Computed values

When unstrained La2O3 (Ia-3) is measured, the volume is 18.62 Å³/atom (diffraction). Calculations on hexagonal La2O3 in P-3m1, trigonal (ε_[1-100] = +0.75%, uniaxial) with GGA-PBEsol yield a volume of 16.0 Å³ per atom.
With r²SCAN, we obtain for hexagonal TaCrMo2N4 in P-6m2, hexagonal (ε_[11-20] = -2.25%, uniaxial) a volume of 9.6 Å³ per atom.
Calculations on orthorhombic Pb3GeSn2 in Imm2, orthorhombic with GGA-PBEsol yield a calculated band gap of 0.00 eV.
Calculations on cubic ZrCu2Ag in Fm-3m, cubic with DFT-LDA yield a calculated band gap of 0.00 eV.
Measurements on unstrained AlN (wurtzite, P63mc) find a static permittivity of 8.5 (approximate). Calculations on wurtzite AlN in P63mc, hexagonal (biaxially strained by +2.4% in the (0001) plane) with r²SCAN yield a static dielectric constant of 8.6.
Calculations on Sn2SSe in R-3m (at 2 GPa) with GGA-PBE yield a lattice constant a of 4.156 Å, a lattice constant c of 20.30 Å, a density of 5.716 g/cm³, a mean distance to the nearest neighbour of 2.916 Å and a mean distance from the Sn site to its 6 nearest neighbours of 2.936 Å.
Calculations on damiaoite (PtIn2) with MS2 yield a density of states within about 0.2 eV of the Fermi level of 0.372 states/eV per atom and a mean Fermi velocity of 11.59 10⁵ m/s.
Calculations on rhombohedral LaScAl2O6 in R32, rhombohedral with GGA-PBE (remark: doubtful) yield an electron effective mass of 2.35 electron masses.